First-principles data

Ti3Nb3Pb2 (space group #155) by revTPSS -> density of states within about 0.2 eV of the Fermi level 1.442 states/eV per atom, spin polarisation near the Fermi level 0.73 %, largest spin moment on one atom 0.196 μB
TiPt7 (space group #139), +1% biaxial strain in the (001) plane by BEEF-vdW -> density of states within about 0.2 eV of the Fermi level 0.958 states/eV per atom, energy relative to the unstrained cell 2.360 meV/atom, mean in-plane stress, positive in tension 2.452 GPa
Heusler TaCo2Al, -1% biaxial strain in the (110) plane by DFT-PBEsol -> density of states within about 0.2 eV of the Fermi level 0.498 states/eV per atom, mean Fermi velocity 2.715 10⁵ m/s, spin polarisation near the Fermi level 7.56 %, largest spin moment on one atom 0.950 μB, magnetocrystalline anisotropy (positive for an easy axis) 0.020 meV/atom, magnetocrystalline anisotropy per volume (positive for an easy axis) 0.257 MJ/m³; vs lab value: unstrained TaCo2Al (Fm-3m): ordered moment 0.75 μB (for Co)
TiMo3W2PtCu (space group #6) by r²SCAN+SOC -> density of states within about 0.2 eV of the Fermi level 0.949 states/eV per atom
WRu3 (space group #44), -1.5% uniaxial strain along [001] by GAM -> density of states within about 0.2 eV of the Fermi level 0.843 states/eV per atom, mean Fermi velocity 4.359 10⁵ m/s
Co4PtPd2Ni3 (space group #99), at 20 GPa by AM05 -> density of states within about 0.2 eV of the Fermi level 1.258 states/eV per atom, spin polarisation near the Fermi level -68.21 %, largest spin moment on one atom 1.746 μB
CrTaNbN3 (space group P3m1) by DFT (LDA) -> density of states within about 0.2 eV of the Fermi level 0.399 states/eV per atom, spin polarisation near the Fermi level -16.75 %, largest spin moment on one atom 2.066 μB
Ba2PtO2F2 (space group #139) by AM05+U -> density of states within about 0.2 eV of the Fermi level 0.463 states/eV per atom
cubic Laves phase ZrCo2, +1.5% biaxial strain in the (001) plane by LAK -> density of states within about 0.2 eV of the Fermi level 1.259 states/eV per atom
TaCo2 (space group #227), +1.5% biaxial strain in the (001) plane by AM05 -> density of states within about 0.2 eV of the Fermi level 1.413 states/eV per atom, spin polarisation near the Fermi level -18.45 %, largest spin moment on one atom 0.327 μB, energy relative to the unstrained cell 7.171 meV/atom, mean in-plane stress, positive in tension 6.344 GPa
SnGeTe3 (space group P-31m), -2% biaxial strain in the (0001) plane by DFT-HSE06 -> density of states within about 0.2 eV of the Fermi level 0.271 states/eV per atom
MgMnRh2 (space group #225) by DFT (LDA) (remark: not the ground state) -> density of states within about 0.2 eV of the Fermi level 1.101 states/eV per atom, mean Fermi velocity 2.286 10⁵ m/s, spin polarisation near the Fermi level 59.91 %, largest spin moment on one atom 3.282 μB